Calculated properties

* monoclinic Al7InN5AsP2 [Pm], +2% uniaxial strain parallel to [010]: evGW@r2SCAN calculated smallest direct gap 1.127 eV
* rhombohedral CdMgSe2 [R3m]: r²SCAN calculated smallest direct gap 1.849 eV
* SrPbF6 [P312]: DD-r2SCANH calculated smallest direct gap 9.354 eV
* As2Sb2SeSTe4 [P2/m]: HSE06+D3(BJ) (remark: doubtful: the gap is so narrow that the bands may be crossed or inverted) calculated smallest direct gap 0.041 eV
* tetragonal AlGa2N3 [I-4m2], +1.6% uniaxial strain parallel to [110]: TASK calculated smallest direct gap 3.531 eV; vs measured: AlGa2N3 (alloy, P63mc): band gap 4.09 eV (film, photoluminescence peak)
* tetragonal Cd8SeTe7 [P-42m], using the Hg8SeTe7 cell parameters: HISS calculated smallest direct gap 1.861 eV
* trigonal AgCsSeF6 [P312]: HSE calculated smallest direct gap 5.600 eV
* orthorhombic GaInS3 [Cmc2_1], -3% uniaxial strain parallel to [100]: r2SCAN+D3(BJ)-ATM calculated smallest direct gap 2.454 eV; vs measured: unstrained GaInS3 (P61): band gap 2.73 eV (imaging spectroscopic ellipsometry)
* Na3WO3F3 [R3], +1.2% uniaxial strain along [0001]: DD-PBE0 calculated smallest direct gap 8.759 eV
* rhombohedral Bi3GaAl2Rb3H3 [R3], +3% uniaxial strain parallel to [1-100]: GGA-PBEsol calculated smallest direct gap 0.153 eV
* rhombohedral Ge5Si3 [R3m], +1.2% uniaxial strain parallel to [11-20]: r²SCAN calculated smallest direct gap 0.822 eV
* orthorhombic Al3InSb4 [Pmm2], +1.6% uniaxial deformation along [100], cell otherwise fixed: LDA calculated smallest direct gap 0.866 eV
* monoclinic B3PAsSb [Cm], -1.6% uniaxial strain parallel to [100]: DD-RSH-CAM calculated smallest direct gap 1.641 eV
* monoclinic InAlY2O6 [Cm], biaxial ε_∥ = -3%, (100) plane: HSE calculated smallest direct gap 4.621 eV, elastic strain energy 21.43 meV per atom, mean in-plane stress σ_∥ (positive = tensile) -9.238 GPa
* zircon-type LuVO4 [I41/amd], -1% uniaxial strain along [110]: DD-RSH-CAM+SOC calculated smallest direct gap 6.072 eV; vs measured: unstrained LuVO4 (I41/amd): band gap 3.8 eV (single crystal)
* trigonal Al2GaN3 [P3m1], biaxial ε_∥ = +2%, (0001) plane: HSE calculated smallest direct gap 4.152 eV; vs measured: Al2GaN3 (alloy, P63mc): band gap 4.87 eV (film, optical transmittance and reflectance)
* Sr3CaN2Br2 [R-3m]: LDA (VWN) calculated smallest direct gap 1.147 eV
* InSi3C3N [Pm]: M08-HX calculated smallest direct gap 5.954 eV
* tetragonal AlAgGeO4 [I-4]: GGA-PBEsol calculated smallest direct gap 1.872 eV
* rhombohedral Zn2Pb3SeTe4 [R3m]: GGA-PBEsol calculated smallest direct gap 0.900 eV
* ZnTiIrGa [F-43m]: BLYP calculated smallest direct gap 0.520 eV
* tetragonal Hf2N2O [I4/mmm]: HSE12s calculated smallest direct gap 3.478 eV
* LuMoO4F [P-1]: HSE calculated smallest direct gap 5.598 eV
* rhombohedral Mg6SeTe5 [R3]: HSE calculated smallest direct gap 3.131 eV, directionally averaged hole effective mass (harmonic mean) 0.501 m_0